Computed values

Interstitial O in BaSi4O9 (P321) was studied in r2SCAN with HSE06 band edges, where its zero-phonon energy for hole capture at a centre of charge -1 equals 3.32 eV, its Franck–Condon relaxation energy on hole trapping by the -1 charge state equals 2.52 eV, its average phonon energy for hole capture in charge state -1 equals 37 meV, its lower limit on the Huang–Rhys factor for hole capture by a center of charge -1 equals 67.8 and its classical nonradiative hole-trapping barrier (defect charge -1 before capture) equals 0.06 eV.
The (01-12) surface of Co3Ge2 (R-3m) (ending in Co over Ge) was studied in r²SCAN, where its surface energy equals 1.4 J/m^2.
Si on P's site in monoclinic GeP (C2/m) (site 4i at 0.34 0 0.32) was studied in r2SCAN+rVV10 with HSE06 band edges, where its (−/0) acceptor level above the valence band equals 0.04 eV and its (−/0) acceptor level below the conduction band equals 1.08 eV.
The (11-1) face of Gd4B3C4 (P2/m) (top layer GdBC, then Gd2BC2) was studied in r²SCAN, where its isotropic surface stress f (tensile positive) equals 1.4 N/m.
In experiments on MoO3 (orthorhombic alpha-MoO3, Pnma), the smallest direct gap is 3.2 eV (nanostructure, diffuse reflectance spectroscopy). beta-MoO3 was studied in r²SCAN, where its computed minimum direct band gap equals 2.15 eV.
An O self-interstitial in Ge3Sb2O9 (P63/m) (growth conditions most conducive to defect formation) was studied in r2SCAN+rVV10 with HSE06 band edges (remark: further charges may be stable), where its E_form (EF at midgap) equals 1.71 eV.
The (100) face of Ba2YAlO5 (P21/c) (top layer O, then Ba) was studied in r²SCAN, where its surface energy equals 1.3 J/m^2.
Within r2SCAN with HSE06 band edges, a Ho atom occupying an Al lattice site in Al4B6O15 (R3) (9b (0.02 0.77 0.06), allowed μi giving the lowest defect E_form) is found to have an E_form (EF at midgap) of 2.87 eV.
Within r2SCAN with HSE06 band edges, Y at a substitutional site in diamond cubic Si (Fd-3m) is found to have a zero-phonon energy for hole capture at a centre of charge -1 of 0.75 eV, a Franck–Condon relaxation energy on hole trapping by the -1 charge state of 0.23 eV, an average phonon energy for hole capture in charge state -1 of 25 meV, a lower limit on the Huang–Rhys factor for hole capture by a center of charge -1 of 9.1, a classical nonradiative hole-trapping barrier (defect charge -1 before capture) of 0.31 eV and a photoluminescence peak energy for radiative recombination of a valence-band hole with the defect in charge state -1 of 0.53 eV.
Within r²SCAN, the (001) face of LaOs2Si2 (I4/mmm) (top layer half a layer of La, then Si) is found to have a work function of 2.0 eV.
The (510) face of ordered GeTe0.2Se0.8 (C2/m) (top layer Ge5TeSe4, then Ge5TeSe4, from the bulk band edges) was studied in r²SCAN, where its E_vac − E_CBM equals 4.1 eV.
A H atom occupying an O lattice site in Si2ON2 (Cmc21) was studied in DD-RSH-CAM (remark: further charges may be stable), where its (0/+) donor level above the valence band equals 4.85 eV, its (0/+) donor level below the conduction band equals 3.28 eV, its (−/0) acceptor level above the valence band equals 5.04 eV and its (−/0) acceptor level below the conduction band equals 3.10 eV.
The (110) face of CdAs2 (I4122) (top layer half a layer of Cd, then 2 As, from the bulk band edges) was studied in HSE, where its E_vac − E_CBM equals 3.5 eV.
Within r²SCAN, the (010) face of wurtz-kesterite Li2CoSnS4 (top layer S, then LiCoS) is found to have a surface energy of 0.5 J/m^2.
The (100) face of kappa-Co3AlC (Pm-3m) (top layer Co2C, then CoAl and, on the other side, top layer CoAl, then Co2C) was studied in r²SCAN, where its mean specific surface energy equals 2.05 J/m^2 and its tensile surface stress averaged over both faces and all in-plane directions equals 3.2 N/m.
Within r2SCAN+rVV10, Hf2NbSe6 (C2/m) is found to have an average volume per atom of 25 A^3/atom.